Calculated properties

PET-MAD-S 1.6 (machine-learned potential) gives Y₆Ga₂CN [P4/mmm] (2/2 superlattice) a volume of 22.1 Å³/atom.

r2SCAN meta-GGA gives Co4Ag [R-3m] a volume of 12.2 Å³/atom.

MACE-MPA-0 (machine-learned potential) predicts that Co2Cu3Pd3 [Pmmn] (2 + 2 superlattice) has a volume of 13.2 Å³/atom.

r2SCAN meta-GGA predicts that Zr₂Cu₂SiGeP₂ [P2₁/m] (2/2 superlattice) has a volume of 15.4 Å³/atom.

SOGGA gives SrFeCoP₂ [I-4m2] a volume of 15.7 Å³/atom.

HSE06 hybrid DFT gives SrCaGe₂N₂ [P4mm] (1/1 superlattice) a volume of 17.2 Å³/atom.

DFT (PBEsol) gives Cu₃In [I4/mmm] a volume of 13.6 Å³/atom.

HSE12 predicts that NbIrSi [Pnma] has a volume of 14.6 Å³/atom. In experiments on NbIrSi (Pnma), the volume is 14.76 Å³/atom (diffraction).

HSE06 hybrid DFT predicts that Zn₂Cd₂SSeTe₂ [P-4] (2/2 superlattice) has a volume of 27.9 Å³/atom.

HSE06+D3 gives 1T-SnSeS (1/1 superlattice) a volume of 25.0 Å³/atom.

HSE06 hybrid DFT predicts that MgSnN₂ [Cm] has a volume of 13.9 Å³/atom.

r2SCAN meta-GGA predicts that YLuTa2N4 [P-3m1] (3 + 3 superlattice) has a volume of 11.9 Å³/atom.

r2SCAN meta-GGA predicts that Fe2CoAl2Ga2 [Fmmm] (1 + 1 superlattice) has a volume of 12.8 Å³/atom.

DFT (PBEsol) gives ScGaInAlN4 [Pm] (1 + 1 superlattice) a volume of 12.8 Å³/atom.

HSE06 hybrid DFT gives Ta₂WTi [P4/mmm] a volume of 17.3 Å³/atom.

PET-OMat-S (machine-learned potential) gives UPt₄Sn [F-43m] a volume of 18.6 Å³/atom.

DFT (PBEsol) gives cubic perovskite SrSiO₃ a volume of 9.8 Å³/atom. In the lab, SrSiO3 (C2/c) shows a volume of 14.92 Å³/atom (293 K, diffraction).

r2SCAN meta-GGA gives BaPt₂CuAgAu [Pma2] (2/2 superlattice) a volume of 20.0 Å³/atom.

DFT (PBEsol) gives Nb₂NiRu [Pmmm] (3/3 superlattice) a volume of 14.6 Å³/atom.

r2SCAN meta-GGA gives La₂ZnCdSi₂ [Imm2] (1/1 superlattice) a volume of 23.8 Å³/atom.

r2SCAN meta-GGA gives Rb2Cd2SbBi [P4mm] a volume of 35.4 Å³/atom.

DFT (PBEsol) predicts that CrMoP2 [P-6m2] (2 + 2 superlattice) has a volume of 13.1 Å³/atom.

r2SCAN meta-GGA gives MgGeSb2 [I-42d] a volume of 31.4 Å³/atom.

r2SCAN meta-GGA predicts that Sr₃Pb₃Sn₂O₂ [R-3m] (2/2 superlattice) has a volume of 26.5 Å³/atom.

r2SCAN meta-GGA gives LiMgYAg [F-43m] (1/1 superlattice) a volume of 22.0 Å³/atom.

SevenNet-0 (machine-learned potential) predicts that CaIrPtGe₂ [P4/nmm] has a volume of 18.8 Å³/atom.

SevenNet-l3i5 (machine-learned potential) predicts that MoPt₃ [Pm-3m] has a volume of 15.7 Å³/atom.

r²SCAN+D4 gives Al₂SbAs [P-42₁m] (2/2 superlattice) a volume of 27.0 Å³/atom.

HSE06 hybrid DFT gives Ba₂Sr₂SbBiO [Cm] (2/2 superlattice) a volume of 34.3 Å³/atom.

SevenNet-0 (machine-learned potential) gives NbMo₄ [I4/m] a volume of 16.4 Å³/atom.

MS-B86bl predicts that TaTi [Pm-3m] (1/1 superlattice) has a volume of 17.2 Å³/atom.

DFT (PBEsol) gives ZrTiO₄ [I-4m2] (1/1 superlattice) a volume of 12.8 Å³/atom.